Computed values

1. ScRu2As2 (I4/mmm, No. 139): GGA-PBEsol volume 16.5 A^3/atom
2. Co2AuSn (P4/mmm, No. 123), +2% biaxial (100) strain at constant perpendicular cell length: GGA-PBEsol N(E) within ~0.2 eV of E_F 0.877 states/eV per atom, average v_F 1.904 10⁵ m/s, spin polarization near the Fermi level -63.62 %, largest local spin magnetic moment μ_spin 0.699 μB, strain energy E_s 13.92 meV atom⁻¹, mean in-plane stress σ_∥ (positive = tensile) 7.422 GPa
3. AgAu5Sn4Sb4 (P-1), at 4 GPa: revTPSS N(E) within ~0.4 eV of E_F 0.385 states/eV per atom
4. CoCu6Al7 (P2/m, No. 10), (001) plane strained biaxially by +0.75%: r2SCAN meta-GGA (remark: doubtful: the k-mesh, or the interpolation on it, may be too coarse) N(E) within ~0.4 eV of E_F 0.243 states/eV per atom
5. BiNbO4 (C2/c), +1.5% biaxial strain in the (010) plane: r2SCAN meta-GGA strain energy E_s 4.885 meV atom⁻¹, mean in-plane stress σ_∥ (positive = tensile) 4.129 GPa
6. CsCl-type cobalt monosilicide (Pm-3m, No. 221), [001] axis strained uniaxially by +0.8%: WC N(E) within ~0.2 eV of E_F 0.882 states/eV per atom, average v_F 2.507 10⁵ m/s, spin polarization near the Fermi level -55.86 %, largest local spin magnetic moment μ_spin 0.499 μB
7. NiAgCu6 (Pmm2): MACE-MPA-0 (machine-learned potential) volume 12.7 A^3/atom
8. CdAsP (C2, No. 5), at p = 0.5 GPa: GGA-PBEsol theoretical bandgap 0.00 eV
9. Zr2NiSbP (P63/mmc), +1.2% biaxial strain in the (0001) plane: r2SCAN meta-GGA N(E) within ~0.2 eV of E_F 0.526 states/eV per atom, strain energy E_s 2.118 meV atom⁻¹, mean in-plane stress σ_∥ (positive = tensile) 1.858 GPa
10. C16H10ZnN4O2 (P-1, No. 2), [100] axis strained uniaxially by -1.2%: rVV10 (remark: doubtful: the cell isn't fully relaxed) hole effective mass (harmonic mean over directions) 2.526 m_0, strain energy E_s 0.046 meV atom⁻¹, applied uniaxial stress (σ > 0 for tension) -0.074 GPa
11. CoNi5Ge3 (Amm2, No. 38): r2SCAN meta-GGA (remark: doubtful) G_H 65.67 GPa, aggregate Young's modulus Y (VRH) 176.1 GPa, Poisson's ratio (Voigt–Reuss–Hill average) 0.341, isotropic aggregate V_P 5.482 km s⁻¹, transverse sound velocity v_t of the polycrystalline aggregate 2.695 km s⁻¹, θ_D^el 397.6 K
12. CaSc2Pt3 (P4/mmm, No. 123): PET-OMat-S (machine-learned potential) formation energy -1.13 eV per atom
13. europium (P6_3/mmc, No. 194): PBEsol+U+SOC magnetic moment per atom 7.50 μB per atom
14. CuAgN2C2O2 (P-1, No. 2), P-1 configuration, 0% heteroatomic pairs: rev-vdW-DF2 theoretical bandgap 0.00 eV
15. Ca4RuO6 (R-3c, No. 167), [0001] axis strained uniaxially by -1.6%: GGA-PBEsol volume 12.4 A^3/atom
16. ordered Ta0.5Nb2.5Ir (P-4m2, No. 115): SevenNet-l3i5 (machine-learned potential) volume 17.4 A^3/atom
17. Ba4Al2Ge2AsP (Pm, No. 6): GGA-PBEsol (remark: doubtful) reflectance R at λ = 589 nm 40.84 %, n at 589 nm 3.229, extinction coefficient κ (λ = 589 nm) 1.987, n at 193 nm 1.145
18. Ta4W2Mo3 (P-3m1): WC theoretical bandgap 0.00 eV
19. niobium gallium carbide MAX phase, [0001] axis strained uniaxially by +0.5%: r2SCAN meta-GGA volume 14.5 A^3/atom
20. Rb3OsS4 (I4/mmm, No. 139): r2SCAN meta-GGA lattice parameter a 7.909 Å, lattice parameter c 7.609 Å, mass density 4.011 g/cc, mean NN distance 2.685 Å
21. Y3CuAg2Ga3 (P-62m): GGA-PBEsol N(E) within ~0.2 eV of E_F 0.529 states/eV per atom
22. Ti2Ta3Si4 (P2_1/c, No. 14): DFT-LDA N(E) within ~0.4 eV of E_F 0.452 states/eV per atom
23. rhombohedral graphite (carbon) (R-3m, No. 166), [11-20] axis strained uniaxially by +0.5%: DFT-LDA volume 8.4 A^3/atom [lab value: unstrained C (R-3m): volume = 8.74 Å³/atom (diffraction)]
24. SrCd6Zn4 (P-6m2, No. 187): HSE06 hybrid DFT N(E) within ~0.4 eV of E_F 0.260 states/eV per atom
25. MnTe2 (Pnnm): PET-OMat-S (machine-learned potential) bulk modulus 139 GPa [lab value: MnTe2 (pyrite, Pa-3): bulk modulus = 32.4 GPa]
26. Sb2Se2Te (R3m, No. 160), sheared by +2.25% between the [11-20] and [1-100] axes: HSE06+D3 mean NN distance 2.874 Å, minimum first-shell coordination distance d_min of Sb 2.771 Å, first-shell Sb bond distance (max.) 3.009 Å
27. CrFe2Ru (I-4m2, No. 119): r2SCAN meta-GGA (remark: doubtful) magnetic moment per atom 0.89 μB per atom
28. C8H8N2O2 (C2/c): evGW0@PBEsol theoretical E_g^dir 4.912 eV
29. La4NbSe2S (Fmmm, No. 69): SevenNet-l3i5 (machine-learned potential) (remark: without LO-TO splitting) highest optical phonon frequency at Γ 233 1/cm
30. manganous sulfide (I-4m2, No. 119): v2-sregTM electron effective mass 1.83 m_0
31. Mg2LaBiO6 (R3, No. 146): GGA-PBEsol theoretical E_g^dir 1.683 eV
32. Co3Cu5 (P4/mmm, No. 123): TASK magnetic moment per atom 0.69 μB per atom